Simulation summary

r²SCAN+U run on SrFe2F6 (space group #15) finished: calculated least direct gap = 3.12 eV
HSE06+D3 run on tetragonal LaBiOS2 finished: calculated least direct gap = 1.18 eV, calculated band gap with spin-orbit coupling = 0.61 eV, density = 6.51 g/cm³, energy above competing phases = 9 meV/atom [expt.: optical gap 1.0 eV (from a Tauc plot that assumes a direct transition, at an unstated temperature, by diffuse reflectance, on a powder), band gap 1.1 eV (layered BiS2-type, ceramic, 300 K, ultraviolet photoemission)]
HSE run on ZrIrBi (space group #216) finished: calculated least direct gap = 0.98 eV
HSE run on Ba2SrV2O8 (space group R3m) finished: calculated least direct gap = 5.51 eV
HSE run on LaTiTaO6 (space group Cc) finished: calculated least direct gap = 5.31 eV
HSE run on hexagonal La2O3 (space group P-3m1) finished: calculated least direct gap = 5.40 eV, density = 6.63 g/cm³, energy above competing phases = 19 meV/atom [expt.: density 6.58 g/cm³; La2O3 (C-form, Ia-3): optical gap 5.6 eV (film, onset of strong absorption, UV absorption edge)]
r²SCAN run on CaBe2N2 (space group P-3m1) finished: calculated least direct gap = 3.34 eV
HSE run on CsSiIO6 (space group #149) finished: calculated least direct gap = 5.08 eV
HSE run on Mg5Si2Te (space group #129) finished: calculated least direct gap = 0.93 eV
HSE run on CsRbTe (space group #62) finished: calculated least direct gap = 2.45 eV
HSE run on PtBr4 (space group #15) finished: calculated least direct gap = 1.90 eV
HSE run on Be2SiC2 (space group #115) finished: calculated least direct gap = 1.80 eV
HSE run on LiScS2 (space group R-3m) finished: calculated least direct gap = 3.64 eV, density = 2.71 g/cm³, energy above competing phases = -79 meV/atom
r²SCAN run on Li3TaO4 (space group #13) finished: calculated least direct gap = 5.22 eV [expt.: Li3TaO4 (alloy, Fm-3m): smallest direct gap 4.95 eV (diffuse reflectance)]
r²SCAN run on Ar4K2Te (space group #187) finished: calculated least direct gap = 2.19 eV
HSE run on NaBO2 (space group P21/c) finished: calculated least direct gap = 6.05 eV
HSE run on CaThO3 (space group #161) finished: calculated least direct gap = 5.69 eV, density = 6.66 g/cm³, energy above competing phases = 124 meV/atom [expt.: CaThO3 (perovskite type): density 6.368 g/cm³ (X-ray cell volume)]
HSE run on KLiZnO2 (space group #12) finished: calculated least direct gap = 3.96 eV
HSE06+D3 run on ordered In0.5Ga0.5Se0.5S0.5 (space group #164) finished: calculated least direct gap = 1.71 eV, density = 5.00 g/cm³, energy above competing phases = 41 meV/atom
HSE run on orthorhombic perovskite SrZrO3 (space group #62) finished: calculated least direct gap = 5.34 eV
HSE run on CaBiO2Br (space group #107) finished: calculated least direct gap = 3.45 eV
PBE0 run on KN3 (space group P3121) finished: calculated least direct gap = 6.89 eV, density = 1.92 g/cm³ [expt.: KN3 (I4/mcm): density 2.04 g/cm³ (293 K)]
r²SCAN+rVV10 run on Tl3ScBr6 (space group R-3) finished: calculated least direct gap = 3.10 eV
HSE run on PbTi2O5 (space group #46) finished: calculated least direct gap = 3.92 eV